First-principles data

## Au5 In1 (R32, #155)
PBEsol results
volume: 17.6 Å³/atom

## Be1 Ca1 S4 Zn2 (I-42m, #121)
r2SCAN results
volume: 20.1 Å³/atom

## Hg2MgZnSe4 (Fmm2)
PBEsol results
volume: 26.5 Å³/atom

## Hg2 S1 Sn2 Te3 (Pmmm, #47)
PBEsol results
volume: 27.2 Å³/atom

## Co2 Si3 Ti3 (Cmcm, #63), under uniaxial strain of +1.2% in the [010] direction
PBEsol results
volume: 13.3 Å³/atom

## strontium dibromide (P63/mmc, #194)
r2SCAN results
volume: 30.2 Å³/atom
experimental value: SrBr2 (P4/n): volume 32.22 Å³/atom (diffraction)

## In3 Ru1 (P42/mnm, #136)
PBEsol results
volume: 22.0 Å³/atom

## Ni9 Sc1 Y2 (R-3m, #166), pressure: 6 GPa
MACE-MPA-0 (machine-learned potential) results
volume: 13.6 Å³/atom

## LiH3O2 (C2/m)
HSE06+D3 results
volume: 7.3 Å³/atom
experimental value: volume 7.59 Å³/atom (diffraction)

## C14H8S2 (P21/c, #14), pressure: 8 GPa
r2SCAN+D3(BJ) results
volume: 8.4 Å³/atom

## Al1 Ca1 Pt2 Sn1 (P4/nmm, #129), under uniaxial strain of -2% in the [110] direction
PBEsol results
volume: 19.8 Å³/atom

## As1 La1 Pd1 Rh1 Sb1 (P4/nmm, #129), -4.5% isotropic strain within the (001) plane
PBEsol results
volume: 19.5 Å³/atom

## Al1 Os1 Ru1 Zr1 (F-43m, #216)
LDA results
volume: 14.9 Å³/atom

## Al3 S4 (Fd-3m, #227)
MACE-MPA-0 (machine-learned potential) results
volume: 18.3 Å³/atom

## tellurantimony (antimony tritelluride)
r2SCAN+D3(BJ) results
volume: 32.7 Å³/atom
experimental value: volume 31.97 Å³/atom (302 K, diffraction)

## Al4PAsSb2 (Cm), -1.5% uniaxial strain along [001]
MACE-MPA-0 (machine-learned potential) results
volume: 25.3 Å³/atom

## B2Cl3I3 (P-6), at 1 GPa
HSE06+D3 results
volume: 32.8 Å³/atom

## Sc5 Si1 Te4 (I4/m, #87), +4.5% isotropic strain within the (001) plane
PBEsol results
volume: 25.4 Å³/atom

## Cu1 Ni1 Ti4 (P4/mmm, #123), pressure: 2 GPa
PBEsol results
volume: 14.3 Å³/atom

## Hf1 O4 Sn1 (I-4m2, #119)
PBEsol results
volume: 13.9 Å³/atom

## Ag1 Cu2 P1 Se4 (P-42m, #111)
optB88-vdW results
volume: 29.8 Å³/atom

## Al1 Co1 Hg1 Rh1 (F-43m, #216)
r2SCAN results
remark: doubtful: the cells may be in different spin or electronic states, so their differences needn't come from the stated change
volume: 14.9 Å³/atom

## Co2 Mg1 O3 (C2/m, #12)
PET-OMat-S (machine-learned potential) results
volume: 9.8 Å³/atom

## Mg1 Mo1 N2 (P63mc, #186)
r2SCAN results
volume: 10.8 Å³/atom
experimental value: Mg1 Mo1 N2 (P63/mmc): volume 9.68 Å³/atom (298 K, diffraction)

## Nb1 Pt1 (Pm-3m, #221)
r2SCAN+rVV10 results
volume: 16.8 Å³/atom

## Ba1 Cd1 Se4 Ti1 (P21/m, #11)
SevenNet-0 (machine-learned potential) results
volume: 29.7 Å³/atom

## Ba1 F1 Mg1 P1 (P4/nmm, #129)
LDA results
volume: 20.8 Å³/atom

## MoTa2Se3Te3 (P3m1)
LDA results
volume: 22.7 Å³/atom

## Se5 Sn2 Te1 V1 (P3m1, #156)
rev-vdW-DF2 results
volume: 25.0 Å³/atom

## O5 Ti4 (I4/m, #87), +2% isotropic strain within the (100) plane
r2SCAN results
volume: 10.3 Å³/atom

## Al8 Co1 Mo2 Pt1 (R3, #146)
EAM (force field) results
remark: doubtful: it relaxed to a cell whose proportions differ from the given one's by over 8%
volume: 15.9 Å³/atom

## Ni5 Sn1 (R32, #155), ferromagnetic (10-10) planes stacked antiferromagnetically
HSE06 results
volume: 12.4 Å³/atom